According to DFT-PBEsol, orthorhombic TiTaO4 (space group No. 31) has an atomic volume of 11.1 Å3/atom.
At the PBE+D3(BJ) level, a sheet of skippenite (Bi2Se2Te) (space group No. 166) (N = 3 layers) shows an electron band mass of 0.09 m_e.
At the DFT-PBE level, a (11-20) slab of hexagonal NaBeAs (space group No. 194) (5.7 Å thick layer) shows an E_surf of 1.01 J/m^2.
According to CHGNet 0.3.0 (machine-learned potential), hexagonal CuBi (space group No. 194) has an atomic volume of 21.7 Å3/atom.
At the PET-MAD-S 1.6 (machine-learned potential) level, a neutral P-on-In antisite in In2PAs (space group I-42d) (32-atom cell, from the pure elements) shows an E_f of 2.28 eV.
According to optB88-vdW, Y2Th6P15Cl (space group Cm) (remark: doubtful: the average over energy may be far from the value at the Fermi level itself, and can even change the other way) has a density of states within about 0.4 eV of the Fermi energy of 0.187 states/eV per atom.
At the DFT-r2SCAN level, a (010) slab of orthorhombic ordered W0.25Mo0.75 (space group No. 71) (6.7 Å thick layer) (remark: doubtful: it includes the strain energy of another functional's geometry) shows an E_surf of 3.20 J/m^2.
At the PBEsol+D3(BJ) level, a (100) slab of tetragonal InGa2PSb2 (space group No. 119) (4.3 Å thick layer) shows an ionisation energy of 4.46 eV.
At the PET-OMat-S (machine-learned potential) level, trigonal Be2YNbSi2 (space group No. 164) (remark: without LO-TO splitting) shows an ω_max(Γ) of 643 1/cm.
According to DFT-PBE, a substitutional Hg impurity at the In site (site 2 of 2) in rhombohedral In2ScGaO6 (space group No. 146) (1 out of 8) (remark: doubtful: it includes the strain energy of another functional's geometry) has a substitution energy E_sub of 4.58 eV.
At the DFT-PBEsol level, the (001) surface of Hf2TiN3 (space group Immm) (4.7 Å film) shows a density of states within about 0.2 eV of the Fermi energy of 0.735 states/eV per atom.
According to DFT-PBEsol, a substitutional Be impurity at the Al site (site 1 of 7) in rhombohedral Al7P2As5 (space group No. 160) (1 out of 21) (remark: doubtful: it includes the strain energy of another functional's geometry) has a substitution energy E_sub of 1.44 eV.
At the PET-MAD-S 1.6+D3(BJ) (machine-learned potential) level, the (11-20) surface of Zn2SeTe (space group R3m) (8.4 Å film) shows an E_surf of 0.48 J/m^2.
At the DFT-r2SCAN level, a sheet of monoclinic TaMoSe4 (space group No. 12) (N = 2 layers) shows a theoretical band gap E_g of 0.00 eV.
At the DFT-PBE level, the (010) surface of GeSi2 (space group Imm2) (17.7 Å film, hydrogen-capped) shows a centre-to-centre vertical distance between the film's highest and lowest atoms other than hydrogen of 15.66 Å and a d_min (non-H atoms only) of 2.362 Å.
At the HSE06@PBE level, a (010) slab of monoclinic ordered Hf0.5Zr0.5O2 (space group No. 11) (7.2 Å thick layer) shows a CBM depth below vacuum of 1.66 eV.
According to DFT-PBEsol, monoclinic Ta4Ti2NbVB8 (space group No. 12) has a theoretical density of 9.530 g cm⁻³, an average nearest-neighbor distance ⟨d_NN⟩ of 2.231 Å, a lattice parameter a of 11.01 Å, a b lattice parameter of 6.380 Å, a cell length c of 6.367 Å and a β (conventional cell) of 125.1 deg.
According to DFT-PBEsol, a (110) slab of zircon-type BNbO4 (6.7 Å thick layer) (remark: doubtful: it includes the strain energy of another functional's geometry) has an E_surf of 1.46 J/m^2.
According to DFT-PBEsol, a neutral vacancy on the Hf sublattice in rhombohedral HfTa4C5 (space group No. 166) (40-atom supercell, referenced to the pure elements) has an E_f of 6.49 eV.
According to optB88-vdW, the (11-20) surface of Hf2Ti2CN3 (space group R-3m) (7.8 Å film) has a density of states within about 0.2 eV of the Fermi energy of 0.504 states/eV per atom.
At the MS2 level, the (0001) surface of α-Ti (space group P63/mmc) (4.6 Å film) shows a density of states within about 0.2 eV of the Fermi energy of 1.940 states/eV per atom.
At the PET-OMAD-S (machine-learned potential) level, hexagonal TiS (space group No. 187) shows an atomic volume of 14.3 Å3/atom. Experimentally, TiS (R-3m) has a volume of 14.86 Å³/atom (diffraction).
At the SCAN level, orthorhombic ordered Sn0.75Ge0.25O2 (space group No. 47) shows a theoretical maximum gap around the Fermi energy of 1.349 eV and a theoretical energy gap between occupied and unoccupied states of 1.349 eV.
At the DFT (LDA) level, the (001) surface of Rh (space group Fm-3m) (17.2 Å film) (remark: doubtful: it includes the strain energy of another functional's geometry) shows an E_surf of 3.01 J/m^2.